Computed values

Q: What does HSE06 give for pseudo-hollandite TlCr5Se8?
A: The cell volume per atom is 21.9 Å3/atom.
Measurements on it find a volume of 20.76 Å³/atom (diffraction).